Calculated properties

Within MS1, a Nb dopant on a Zr site (NbZr) in Al<sub>3</sub>Au<sub>2</sub>Hf<sub>2</sub>IrZr [Amm2, No. 38] (1 of 4 replaced) (remark: doubtful: it includes the strain energy of another functional's geometry) is found to have a substitutional energy of 1.2 eV.
intermetallic MgYAu<sub>4</sub>Zn<sub>2</sub>(11-20) surface [R-3m, No. 166] (4.5 Å thick film) was studied in BEEF-vdW, where its work function Φ equals 4.3 eV.
Within HSE03, BaCaSn [Pnma] is found to have a calculated minimum direct band gap of 0.576 eV.
In4Ga2Te3Se3 [Cm] was studied in r2SCAN+rVV10, where its formation enthalpy equals -0.5 eV atom⁻¹.
monoclinic zirconium(IV) oxide(1 1 0) surface (7.3 Å thick film) was studied in DFT-HSE06, where its E<sub>surf</sub> equals 1.3 J/m^2. Measurements on ZrO2 (monoclinic, P21/c) find a mean surface energy of 1.9 J/m² (surface enthalpy, derived from calorimetric data).
intermetallic Ti<sub>6</sub>MoCo<sub>5</sub>(0 0 1) surface [Immm, No. 71] (6.3 Å thick film) was studied in DFT-PBEsol, where its calculated bandgap equals 0.0 eV.
A thin film exposing the (110) face of intermetallic TaNbCrRu (~11 Å thick, outermost Cr replaced by V) was studied in DFT-HSE06, where its calculated bandgap equals 0.0 eV.
Within CAM-B3LYP, a neutral H interstitial defect (H<sub>i</sub>) in Br<sub>6</sub>CdSbTl [P312, No. 149] (calculated in a cell of 27 atoms) is found to have a calculated width of the largest electronic gap close to E<sub>F</sub> of 4.672 eV, a calculated energy of the lowest unoccupied state relative to the highest occupied state of 4.672 eV, a net μ<sub>spin</sub> per cell of 1 μB and a highest spin moment of any atom of 0.611 μB.
Within LDA+U, Li<sub>3</sub>Ni<sub>2</sub>O<sub>6</sub>Sb(0 1 0) surface [C2/m, No. 12] (4.5 Å thick film) is found to have an ionisation energy of 5.3 eV.
Within DFT-PBEsol, ordered Ta<sub>1.5</sub>Nb<sub>1.5</sub>Pt(10-10) surface [R32, No. 155] (10.5 Å thick film) is found to have a work function Φ of 4.2 eV.
intermetallic CaCuBi(0 1 0) surface [Pnma, No. 62] (11.5 Å thick film) was studied in MS1 (remark: doubtful: it includes the strain energy of another functional's geometry), where its E<sub>surf</sub> equals 0.7 J/m^2.
Within r2SCAN+D3(BJ), a N dopant on a P site (NP) (site 4 of 8) in ordered Ga<sub>0.625</sub>Al<sub>0.375</sub>P [Cm, No. 8] (1 of 16 replaced) (remark: doubtful: the cell isn't fully relaxed) is found to have a substitutional energy of 0.8 eV.
Within DFT-r2SCAN, the (010) surface of Ba2GeO2S2 [P21/m] (15.3 Å film) is found to have an ionisation energy of 5.8 eV.
ordered AgSbSe<sub>0.5</sub>S<sub>2.5</sub> [Cm, No. 8] was studied in DFT-PBEsol, where its formation enthalpy equals -0.1 eV atom⁻¹.
Within DFT-PBEsol, a Ga dopant on a Zn site (GaZn) (site 1 of 3) in intermetallic Ba<sub>2</sub>MgAg<sub>3</sub>Zn<sub>4</sub> [C222, No. 21] (1 of 12 replaced) is found to have a substitutional energy of -0.3 eV.
Within DFT-PBEsol, Zn substituting for Fe in Zr3Fe [P4/mmm] (1 in 8) is found to have a substitutional energy of -0.2 eV.
Pd3Au2Al [Cmmm] was studied in DFT-PBEsol, where its DOS near E<sub>F</sub> (about ±0.4 eV) equals 0.303 states/eV per atom, its shear modulus (VRH average) equals 45.82 GPa, its VRH Young's modulus equals 126.8 GPa and its Poisson's ratio (Voigt–Reuss–Hill average) equals 0.384.
Within DFT-r2SCAN, a neutral H interstitial in Ca5Ge3H [I4/mcm] (36-atom cell) is found to have a maximum host-atom displacement Δr<sub>max</sub> of 0.167 Å.
Within rev-vdW-DF2, a neutral H interstitial defect (H<sub>i</sub>) in BaPdRhGe<sub>2</sub> (barium palladium rhodium germanide) [I-4m2, No. 119] (calculated in a cell of 25 atoms) is found to have a DOS near E<sub>F</sub> (about ±0.4 eV) of 0.576 states/eV per atom.
The (100) surface of BaAgF5 [P-1] (8.3 Å film) was studied in DFT-HSE06, where its calculated bandgap equals 3.3 eV.
AuSb [Fm-3m] was studied in DFT-PBEsol, where its DOS near E<sub>F</sub> (about ±0.4 eV) equals 0.487 states/eV per atom.
A Cd dopant on a Ga site (CdGa) (site 2 of 4) in ordered GaSe<sub>0.75</sub>S<sub>0.25</sub> [P-6m2, No. 187] (with 3.12% cadmium) was studied in HSE06+D3(BJ) (remark: doubtful: the moment doesn't fit the electron count, so bands are partly filled on this k-mesh), where its calculated width of the largest electronic gap close to E<sub>F</sub> equals 1.638 eV, its calculated energy of the lowest unoccupied state relative to the highest occupied state equals 0.000 eV, its net μ<sub>spin</sub> per cell equals 0.649 μB and its highest spin moment of any atom equals 0.079 μB.
intermetallic CuAl<sub>6</sub> [I4/mmm, No. 139] was studied in DFT-r2SCAN, where its cell parameter a equals 2.821 Å, its cell parameter along the c axis equals 26.57 Å, its mass per unit volume equals 3.541 g/cc, its average nearest-neighbor distance equals 2.715 Å and its shortest interatomic distance equals 2.591 Å.
Ta<sub>5</sub>MoN<sub>6</sub> (tantalum molybdenum nitride) [P-6, No. 174] was studied in DFT-PBEsol, where its elastic stiffness coefficient c<sub>33</sub> equals 663.1 GPa, its elastic stiffness coefficient c<sub>44</sub> equals 179.1 GPa and its Poisson's ratio (Voigt–Reuss–Hill average) equals 0.282.
The (110) surface of CaLa2Ni4Ga2 [C2/m] (7.6 Å film) was studied in DFT-HSE06 (remark: doubtful: it includes the strain energy of another functional's geometry), where its E<sub>surf</sub> equals 1.2 J/m^2.
Within DFT (LDA), MnBe<sub>5</sub>Te<sub>6</sub> (manganese beryllium telluride) [Cm, No. 8] is found to have a highest spin moment of any atom of 4.086 μB.
intermetallic Ca<sub>3</sub>ZnAl<sub>3</sub>Sn<sub>2</sub>(10-10) surface [P-62m, No. 189] (12.6 Å thick film) was studied in PET-OMat-S (machine-learned potential), where its E<sub>surf</sub> equals 0.7 J/m^2.
Within DFT-PBEsol, HfZr3Pd4Ge4 [Pm] is found to have a bulk modulus B<sub>0</sub> of 168 GPa.
A Zn dopant on an In site (ZnIn) (site 3 of 3) in ordered In<sub>0.75</sub>Ga<sub>0.25</sub>P [I2<sub>1</sub>2<sub>1</sub>2<sub>1</sub>, No. 24] (1 of 12 replaced) was studied in DFT-HSE06, where its calculated width of the largest electronic gap close to E<sub>F</sub> equals 1.646 eV and its calculated energy of the lowest unoccupied state relative to the highest occupied state equals 0.000 eV. Experimentally, In0.75Ga0.25P (P63mc) has a band gap of 1.6 eV (nanostructure, 10 K, photoluminescence assigned to band-to-band emission).
Within DFT-r2SCAN, Cs<sub>2</sub>Mn<sub>3</sub>Se<sub>4</sub> (cesium manganese selenide) [Ibam, No. 72] (remark: not the ground state) is found to have a highest spin moment of any atom of 4.507 μB.
intermetallic ScAg<sub>8</sub> [I4/mmm, No. 139] was studied in DFT-PBEsol, where its DOS near E<sub>F</sub> (about ±0.2 eV) equals 0.445 states/eV per atom.
Y substituting for Sc in rock-salt ScS [Fm-3m] (1 in 27) was studied in DFT-PBEsol, where its DOS near E<sub>F</sub> (about ±0.4 eV) equals 0.493 states/eV per atom.